Formula & Space group & System & Functional & Remark & Result & experimental value \\
\hline
TiIrNi$_2$Ge$_2$ & P4mm, no. 99 & - & PET-OMat-S (machine-learned potential) & - & elastic constant C44 43.84 GPa; Poisson's ratio (Hill average) 0.372; longitudinal speed of sound in a polycrystal 4.930 km/s; transverse speed of sound in a polycrystal 2.225 km/s; elastic Debye temperature 311.4 K & - \\
Cu4In2Sn & R-3m & at 6 GPa & r2SCAN meta-GGA & - & volume 16.2 Å³/atom & - \\
Ge2TeSe6 & P-31m & - & BEEF-vdW & - & volume 27.9 Å³/atom & - \\
Ge2SiC2 & C2/m & - & DFT (PBEsol) & - & calculated band gap 0.00 eV & - \\
NiPdAuZn$_3$ & I4/mmm, no. 139 & biaxially strained by -1.5% in the (110) plane & DFT (PBEsol) & - & volume 13.4 Å³/atom & - \\
Hf$_3$Ir & Pm-3n, no. 223 & - & r2SCAN meta-GGA & - & volume 19.0 Å³/atom & - \\
Sr3Ru2O7 & I4/mmm & -2% biaxial strain in the (110) plane & r2SCAN+D3(BJ) & - & magnetic moment 0.34 μB/atom & - \\
Mn2Fe3Pt2Ni & Pmm2 & - & HSE06 hybrid DFT & not the ground state; doubtful: it relaxed to a cell whose proportions differ from the given one's by over 8% & volume 14.1 Å³/atom & - \\
Mo$_5$Ni$_4$ & I4/mmm, no. 139 & -1% [110] uniaxial strain & r2SCAN meta-GGA & - & density of states within about 0.2 eV of the Fermi level 0.850 states/eV per atom; energy relative to the unstrained cell 0.576 meV/atom; uniaxial stress, positive in tension -1.469 GPa & - \\
Ag2SiTe3 & Imm2 & - & DFT (PBEsol) & without LO-TO splitting & highest zone-center phonon 350 cm-1 & - \\
Ba2CdZnO2S2 & P3m1 & - & DFT-LDA & - & volume 21.6 Å³/atom & - \\
C$_{12}$H$_{10}$Cl$_2$HgN$_2$O$_4$ & P-1, no. 2 & under an applied pressure of 0.5 GPa & rVV10 & - & volume 10.8 Å³/atom & C12H10Cl2HgN2O4 (P-1) at ambient pressure: volume 11.63 Å³/atom (298 K, diffraction) \\
beta-gallium(II) sulfide & P6$_3$/mmc, no. 194 & -1.5% [11-20] uniaxial strain & HSE06+D3 & - & lattice constant c 15.85 Å; density 3.881 g/cm³; mean distance to the nearest neighbour 2.318 Å; shortest distance from S to its first shell of neighbours 2.318 Å; longest distance from S to its first shell of neighbours 2.328 Å; mean transverse strain 0.310 % & unstrained GaS (hexagonal (lamellar), P63/mmc): density 3.86 g/cm³; unstrained GaS (hexagonal, layered, P63/mmc): a = 3.59, c = 15.49 Å \\
tin diselenide & P2$_1$/c, no. 14 & - & HSE06+D3 & - & calculated smallest direct gap 2.280 eV & SnSe2 (CdI2 type, P-3m1): smallest direct gap 1.97 eV (single crystal, 77 K, allowed direct transitions, optical absorption edge) \\
CdHg$_3$MgTe$_5$ & R3m, no. 160 & under an applied pressure of 6 GPa & SevenNet-l3i5+D3(BJ) (machine-learned potential) & - & volume 30.9 Å³/atom & - \\
Sr$_2$HfTiSe$_6$ & P4mm, no. 99 & under an applied pressure of 0.5 GPa & HSE06 hybrid DFT & - & calculated band gap 0.00 eV & - \\
Ti6Ga2C & P4/mmm & - & rSCAN & doubtful: it includes the strain energy of another functional's geometry & formation energy -0.55 eV/atom & - \\
Si$_3$Ge$_2$Sn & I-4m2, no. 119 & - & r2SCAN meta-GGA & - & electron effective mass 0.28 m_e & - \\
InGa$_3$Al$_4$N$_8$ & R3m, no. 160 & - & r2SCAN meta-GGA & - & calculated smallest direct gap 1.655 eV & - \\
ReMo2S4Se2 & Cm & (001) plane strained biaxially by -1.5% & r2SCAN+D3(BJ) & - & energy relative to the unstrained cell 2.408 meV/atom; mean in-plane stress, positive in tension -1.317 GPa & - \\
Y$_4$AsSb$_2$Se & P2/m, no. 10 & - & HSE06 hybrid DFT & - & calculated band gap 0.00 eV & - \\
ScRh$_5$Sb & P4/mmm, no. 123 & - & PBEsol+SOC & - & formation energy -0.35 eV/atom & - \\
zinc aluminate & Cmcm, no. 63 & - & DFT (PBEsol) & - & formation energy -2.57 eV/atom & ZnAl2O4 (Fd-3m): formation enthalpy -2071 kJ/mol (298 K) \\
Cs$_2$K$_2$Zn$_4$Sb$_3$P & Cm, no. 8 & +1.6% [001] uniaxial strain & HSE06 hybrid DFT & - & volume 32.8 Å³/atom & - \\
TeSe & P63mc & - & PET-OMAD-S (machine-learned potential) & - & energy relative to the P1 structure 413.1 meV/atom & - \\
Ta$_3$Fe$_5$ & Cmmm, no. 65 & - & PET-OMat-S (machine-learned potential) & - & formation energy -0.12 eV/atom & - \\
BaFeRhO$_6$ & P312, no. 149 & - & DFT (PBEsol) & doubtful & bulk modulus 100 GPa & - \\
MoRh$_6$Sn & P4/mmm, no. 123 & (001) in-plane biaxial strain of +2%, no out-of-plane cell relaxation & SevenNet-0 (machine-learned potential) & - & energy relative to the unstrained cell 18.34 meV/atom; mean in-plane stress, positive in tension 9.325 GPa & - \\
LuZnSn$_2$ & P4/nmm, no. 129 & - & r2SCAN+D3(BJ) & doubtful: it includes the strain energy of another functional's geometry & formation energy -0.42 eV/atom & - \\
Ti2AlC MAX phase & P63/mmc & -3% uniaxial strain along [1-100] & HSE06 hybrid DFT & - & calculated band gap 0.00 eV & unstrained Ti2AlC (MAX phase, P63/mmc): band gap 0 eV (a metal, no gap) \\
stannite Cu$_2$HgSnSe$_4$ & - & - & MVS & - & median energy of the optical transitions 3.725 eV & - \\
FeNi$_9$Cu$_2$ & P4/mmm, no. 123 & - & LAK & - & density of states within about 0.4 eV of the Fermi level 0.799 states/eV per atom; spin polarisation near the Fermi level -65.99 %; largest spin moment on one atom 3.187 μB & - \\